Calculated properties

* NiAuSn6Bi2 (C2): PBEsol V/N 24.6 Å³ per atom
* TaNbCN (Pmm2): PET-OMat-S (machine-learned potential) bulk modulus 301 GPa
* Al3AsSb2 (P3m1), -2% biaxial strain in the (10-10) plane: PBEsol c-axis lattice parameter 10.21 angstrom, theoretical density 4.180 g/cm³, average nearest-neighbor distance ⟨d_NN⟩ 2.539 angstrom, min. Sb–1NN distance 2.608 angstrom, longest Sb–X distance (X = first-shell neighbor) 2.632 angstrom, (10-10) out-of-plane strain 1.464 %
* CdCrS₂ (R3m): LDA formation energy from the elements -0.43 eV atom⁻¹
* GeSb₂S₄ (R3m): rVV10 softest optical mode frequency at q = 0 (negative if unstable) 40.50 cm^-1
* Cs₂VPbCl₆ (Fm-3m): PET-OMat-S (machine-learned potential) V/N 31.2 Å³ per atom
* α-cristobalite silicon dioxide: PBE structural energy difference relative to the P6522 form -8.66 meV/atom
* FeNi₂O₄ (Fd-3m): WC (remark: doubtful) V/N 9.2 Å³ per atom
* hcp Cd (P63/mmc): revPBE+D3(BJ) density of electronic states g(E) within roughly 0.2 eV on either side of the Fermi level 0.228 states/eV per atom, G_VRH 23.80 GPa, Young's modulus E in the Hill approximation 62.55 GPa, elastic stiffness constant C11 129.9 GPa, elastic stiffness constant C12 51.19 GPa, elastic stiffness constant C13 33.32 GPa; vs experimental value: shear modulus = 24.1 GPa, Young's modulus = 55 GPa (close-packed hexagonal), C11 = 121 GPa (hexagonal, single crystal, 293 K, isothermal), C12 = 40.4 GPa (hcp, single crystal, 298 K), C13 = 40.6 GPa (hcp, single crystal)
* HfTiC2 (C2/m), +3.6% biaxial strain in the (100) plane: PBE density of electronic states g(E) within roughly 0.2 eV on either side of the Fermi level 0.157 states/eV per atom
* 3C-silicon carbide (F-43m): LDA formation energy from the elements -0.27 eV atom⁻¹; vs experimental value: formation enthalpy = -65.3 kJ/mol, or -0.338 eV/atom (β, cubic, 298 K)
* YInGa2O6 (P-3m1): vdW-DF V/N 12.9 Å³ per atom
* CdSnSb2 (I-42d): PET-OMat-S (machine-learned potential) G_VRH 12.27 GPa, Young's modulus E in the Hill approximation 33.23 GPa, elastic stiffness constant C11 45.94 GPa, elastic stiffness constant C12 33.33 GPa, elastic stiffness constant C13 33.73 GPa, elastic stiffness constant C33 47.23 GPa
* NaV2O5 (Pmmn): HSE03 (remark: doubtful: a reported test of magnetic order or of stability may not show what is said of it) magnetic moment per atom 0.12 μB/atom
* LiFePO₄ (lithium ferrophosphate) (Fdd2), spins alternating (001) planes: PBE magnetic moment per atom 0.00 μB/atom; vs experimental value: LiFePO4 (orthorhombic olivine, Pnma): saturation moment per atom = 0.6286 μB (single crystal, in a saturating field, 5 K, pulsed-field magnetization)
* Ta₂NS (Amm2), +2.4% uniaxial strain along [010], other dimensions held: PBEsol average nearest-neighbor distance ⟨d_NN⟩ 2.171 angstrom, min. N–1NN distance 1.981 angstrom, longest N–X distance (X = first-shell neighbor) 2.308 angstrom
* RbPbI2Br (P4/mmm), at 1 GPa: LDA hole effective mass (harmonic mean over directions) 0.122 m_e
* Mg₂Sn₃S₄Se (Imm2): PBEsol formation energy from the elements -0.79 eV atom⁻¹
* LaMn2Ge2C (P4/mmm): PBEsol calculated band-gap energy 0.00 eV
* ScInAl2S6 (R3): MACE-MPA-0 (machine-learned potential) G_VRH 34.11 GPa, Young's modulus E in the Hill approximation 90.35 GPa, elastic stiffness constant C11 136.1 GPa, elastic stiffness constant C12 69.18 GPa, elastic stiffness constant C13 55.90 GPa, elastic stiffness constant C33 138.6 GPa
* CuAg7O4 (R-3m), +1% biaxial strain in the (10-10) plane: CHGNet 0.3.0 (machine-learned potential) V/N 18.0 Å³ per atom
* Zr₂NO (R-3m): PBEsol formation energy from the elements -2.30 eV atom⁻¹
* Hf₃Ge₃N₈ (P-6): r2SCAN+rVV10 hole effective mass (harmonic mean over directions) 1.331 m_e
* Cu₂Sb₂Se₅, two-dimensional structure, -2% biaxial strain in its plane: SevenNet-0 (machine-learned potential) elastic strain energy 4.291 meV/atom, mean in-plane 2D stress (positive = tensile) -2.410 N/m
* Au (gold): BLYP bulk modulus 104 GPa; vs experimental value: bulk modulus = 180 GPa (fcc)
* GaSnSbS₄, two-dimensional structure: PBEsol hole effective mass (harmonic mean over directions) 0.292 m_e
* Ga₄P₂AsSb (Cm): mBJ hole effective mass (harmonic mean over directions) 0.205 m_e
* Mg2Zn3O5 (Imm2): rigid-ion Morse (force field) bulk modulus 139 GPa
* ZnSnN₂ (zinc tin nitride) (P2₁/c): LDA V/N 13.7 Å³ per atom
* alpha-quartz germanium oxide: LDA calculated direct gap E_g,dir 3.570 eV; vs experimental value: band gap = 6.6 eV (hexagonal, quartz type)
* MoReSSe₃ (P3m1): MACE-MPA-0 (machine-learned potential) (remark: doubtful: it includes the strain energy of another functional's geometry) formation energy from the elements -0.40 eV atom⁻¹
* NaMgF3 (Pnma): PET-MAD-S 1.6 (machine-learned potential) V/N 11.1 Å³ per atom; vs experimental value: volume = 11.15 Å³/atom (25 K, diffraction)